Li2MgBr4 in Cmmm | r²SCAN+rVV10 | average volume per atom: 23 Å³/atom
cubic Ni3Mg in Pm-3m | DFT (r2SCAN) | average volume per atom: 12 Å³/atom
tetragonal Ni4ZrSi3 in P4/mmm | DFT (r2SCAN) | average volume per atom: 13 Å³/atom
trigonal Ir2Sr2Rb2O9 in P-3m1 | DFT (r2SCAN) | average volume per atom: 14 Å³/atom
tetragonal AlNi4Sc in P4/mmm | DFT (r2SCAN) | average volume per atom: 12 Å³/atom
tetragonal Co4LuB4 in P4_2/nmc | DFT (r2SCAN) | average volume per atom: 9 Å³/atom
Na2Li4CoO4 in P42/nmc | DFT (r2SCAN) | average volume per atom: 11 Å³/atom
Rb3Fe2Cl9 in P-3m1 | r²SCAN+U+rVV10 | average volume per atom: 25 Å³/atom
triclinic BeHBO3 in P1 | r²SCAN0 | average volume per atom: 7 Å³/atom
triclinic Mn7Cl12 in P1 | DFT (r2SCAN) | average volume per atom: 25 Å³/atom
tetragonal YLiTe2 in I4_1/amd | r²SCAN+rVV10 | average volume per atom: 29 Å³/atom
KNaRu4As4 in P4/mmm | DFT (r2SCAN) | average volume per atom: 20 Å³/atom
chalcopyrite zinc silicon diphosphide in I-42d | LAK | average volume per atom: 19 Å³/atom
Ta3Sb in Pm-3n | DFT (r2SCAN) | average volume per atom: 18 Å³/atom; vs measured: volume = 18.24 Å³/atom (diffraction)
BaAcMgTaO6 in I-4 | DFT (r2SCAN) | average volume per atom: 13 Å³/atom
RbOH·3H2O in Amm2 | r²SCAN+rVV10 | average volume per atom: 10 Å³/atom
rhombohedral LuCsSe2 in R-3m | DFT (r2SCAN) | average volume per atom: 31 Å³/atom
CsLiBe2As2 in P-3m1 | DFT (r2SCAN) | average volume per atom: 21 Å³/atom
ScFe3C2 in P6/mmm | DFT (r2SCAN) | average volume per atom: 10 Å³/atom
cubic ordered Sr0.5Ca0.5 in Fd-3m | DFT (r2SCAN) | average volume per atom: 50 Å³/atom
tetragonal BaAg2S2 in I4/mmm | r²SCAN+rVV10 | average volume per atom: 22 Å³/atom; vs measured: BaAg2S2 (P-3m1): volume = 23.97 Å³/atom (diffraction)
LiBaBO3 in P21/c | DFT (r2SCAN) | average volume per atom: 13 Å³/atom; vs measured: volume = 12.51 Å³/atom (diffraction)
LiAu(OH)2 in Pccm | optB86b-vdW | average volume per atom: 11 Å³/atom
orthorhombic Co3Cs2Cl8 in Cmmm | r²SCAN+U+rVV10 | average volume per atom: 24 Å³/atom